First-principles data

Calculations on okayamalite (Ca$_{2}$B$_{2}$SiO$_{7}$) (-2% uniaxial deformation along [100]) with vdW-DF3-opt2 yield a computed E$_{g}$ (direct) of 6.016 eV. With r2SCAN+D3(BJ), we obtain for CdZn6Se7 (R3m) (-0.75% biaxial strain in the (0001) plane) a computed E$_{g}$ (direct) of 1.467 eV. Calculations on monoclinic C$_{2}$H$_{2}$N$_{4}$O$_{12}$ (P2$_{1}$/c) (+1.2% (010) biaxial strain) with HSE06+D3(BJ) yield a computed E$_{g}$ (direct) of 5.977 eV. Calculations on tetragonal SbOBr (P4/nmm) with HSE06+D3 yield a computed E$_{g}$ (direct) of 3.110 eV and a median optical excitation energy of 6.240 eV. Calculations on a two-dimensional (2D) nanosheet of Sb$_{2}$SeS$_{2}$ with PBEsol yield a computed E$_{g}$ (direct) of 1.015 eV. With HSE06, we obtain for cubic Fr$_{2}$NiF$_{6}$ (Fm$\bar{3}$m) a computed E$_{g}$ (direct) of 4.579 eV and a hole effective mass (harmonic mean over directions) of 2.671 m_e. With HSE12, we obtain for monoclinic Mo$_{3}$S$_{4}$Se$_{2}$ (Cm) (at 6 GPa) a computed E$_{g}$ (direct) of 1.734 eV. With DSH, we obtain for orthorhombic Cl (Cmce) (+0.75% uniaxial deformation along [100]) a computed E$_{g}$ (direct) of 6.565 eV. With HSE06, we obtain for orthorhombic Mg$_{2}$PN$_{3}$ (Cmce) a computed E$_{g}$ (direct) of 4.601 eV and a median optical excitation energy of 10.19 eV. With HSE06+D3(BJ), we obtain for monoclinic C$_{3}$HClTe$_{3}$ (P2$_{1}$/c) (at 6 GPa) (remark: doubtful: the cell isn't fully relaxed) a computed E$_{g}$ (direct) of 1.255 eV and a hole effective mass (harmonic mean over directions) of 0.841 m_e. With B3LYP, we obtain for rhombohedral YbOCl (R$\bar{3}$m) (-3% uniaxial deformation along [11$\bar{2}$0]) (remark: 4f levels left out) a computed E$_{g}$ (direct) of 6.956 eV. Calculations on monoclinic La$_{2}$SiO$_{5}$ (C2/c) (+1.5% (001) biaxial strain) with HSE06 yield a computed E$_{g}$ (direct) of 5.556 eV and a hole effective mass (harmonic mean over directions) of 1.977 m_e. With PBE0@PBE, we obtain for monoclinic AlNbO4 (C2/m) (-0.8% uniaxial strain along [010]) a computed E$_{g}$ (direct) of 6.523 eV. With r2SCAN0, we obtain for YIn2AlN4 (P4/mmm) a computed E$_{g}$ (direct) of 2.427 eV. Calculations on monoclinic MgMnO$_{2}$ (P2$_{1}$/m) with HSEsol yield a computed E$_{g}$ (direct) of 3.741 eV and a largest local magnetic moment (spin contribution) of 4.522 μB. With LDA (VWN), we obtain for CaAt2 (P-3m1) (+1% biaxial strain in the (0001) plane) a computed E$_{g}$ (direct) of 2.709 eV. Calculations on rhombohedral ordered Zn$_{0.5}$Hg$_{0.5}$S$_{0.25}$Se$_{0.75}$ (R3m) with PBE0 yield a computed E$_{g}$ (direct) of 1.313 eV. Calculations on monoclinic C$_{10}$H$_{8}$N$_{6}$ (P2$_{1}$/c) with HSE06+D3 yield a computed E$_{g}$ (direct) of 4.316 eV. With r²SCAN, we obtain for monoclinic ordered Mg$_{0.5}$Cd$_{0.5}$MoO$_{4}$ (P2) (lattice fixed to that of MgZnMo$_{2}$O$_{8}$) a computed E$_{g}$ (direct) of 2.743 eV. Calculations on ZnTe (Pnma) (at 2 GPa) with MS-PBEl yield a computed E$_{g}$ (direct) of 1.642 eV. Measurements on ZnTe (F-43m) at ambient pressure find a band gap of 2.3 eV (300 K). With r²SCAN, we obtain for monoclinic HfO2 (P21/c) a computed E$_{g}$ (direct) of 4.663 eV. Experiment gives it a smallest direct gap of 5.61 eV (monoclinic, powder, 300 K, diffuse reflectance). Calculations on orthorhombic Ca$_{2}$BiPO$_{6}$ (Cmc2$_{1}$) with DD-RSH-CAM yield a computed E$_{g}$ (direct) of 6.070 eV. With HSE06, we obtain for Ru2As3P (Pm) (+1.2% biaxial strain in the (001) plane) a computed E$_{g}$ (direct) of 1.488 eV, an elastic strain energy of 5.778 meV per atom and a mean in-plane stress (negative in compression) of 4.923 GPa. With PBE0-1/3, we obtain for tetragonal ordered CdS$_{0.25}$Se$_{0.5}$Te$_{0.25}$ (P$\bar{4}$m2) (-1% uniaxial deformation along [001]) a computed E$_{g}$ (direct) of 2.622 eV.